DFT results

When rhombohedral InSc2Al4N7 (space group R3m, no. 160) (ε_biax = +2% in the (0001) plane, all other strains zero) is calculated with GW (G0W0 from HSE06), the computed minimum direct band gap is 2.961 eV. We ran r²SCAN on Li4LuSc3Te8 (space group C2/m) and found that its computed minimum direct band gap is 0.857 eV. When monoclinic C4H10N12O8 (space group C2/c, no. 15) is calculated with LDA, the computed minimum direct band gap is 3.275 eV. We ran HSE06 on monoclinic Sr2MgO2I2 (space group C2/m, no. 12) (+2% (001) biaxial strain) and found that its computed minimum direct band gap is 4.527 eV, its strain energy per atom is 5.009 meV/atom and its mean in-plane stress (negative in compression) is 1.632 GPa. When monoclinic C2Cl6Se (space group P2_1/m, no. 11) (external pressure of 3 GPa) is calculated with evGW0@r2SCAN, the computed minimum direct band gap is 3.505 eV. When orthorhombic Ca3ScNSb2 (space group Immm, no. 71) (uniaxial strain ε = +0.5% along [010]) is calculated with HSE06, the computed minimum direct band gap is 0.769 eV, the strain energy per atom is 0.049 meV/atom and the uniaxial stress (+ tensile, − compressive) is 0.632 GPa. When C14H10N4 (space group P-1) is calculated with HSE06+D3(BJ), the computed minimum direct band gap is 3.576 eV. Measurements on CdP2 (P43212) at ambient pressure find a band gap of 2.02 eV (single crystal, 293 K). When orthorhombic CdP2 (external pressure of 4 GPa) is calculated with LDA, the computed minimum direct band gap is 1.725 eV.